Task: estimate the GGA-PBE result for tetragonal RhAl₂ in #123.
Answer: volume 17.0 Å³ per atom

Q: What does MACE-MPA-0 (machine-learned potential) give for rhombohedral Fe₃GaO₆ in #146 (-0.5% biaxial strain in the (0001) plane)?
A: The volume is 10.5 Å³ per atom.

Q: What does GFN1-xTB (tight binding) give for tetragonal RuO₂ (ruthenium oxide) in #136 (-1% biaxial strain in the (001) plane)?
A: The volume is 10.4 Å³ per atom.
In the lab, unstrained RuO2 (P42/mnm) shows a volume of 10.46 Å³/atom (diffraction).

Task: estimate the GGA-PBE result for ScBiAl2O6 in R3 (+1.6% uniaxial strain along [1-100]).
Answer: volume 10.8 Å³ per atom

Task: estimate the BLYP result for L12 MnPt₃ in #221.
Answer: volume 16.0 Å³ per atom
In the lab, it shows a volume of 14.80 Å³/atom (diffraction).

Task: estimate the LDA result for rhombohedral ordered AlAs₀.₂₅Sb₀.₇₅ in #160.
Answer: volume 26.8 Å³ per atom

Task: estimate the PET-OMAD-S+D3(BJ) (machine-learned potential) result for monoclinic Tl₃Ga₃Se₅Te in #8.
Answer: volume 26.4 Å³ per atom

Q: What does r²SCAN give for SiC3O8 in C2?
A: The volume is 8.6 Å³ per atom.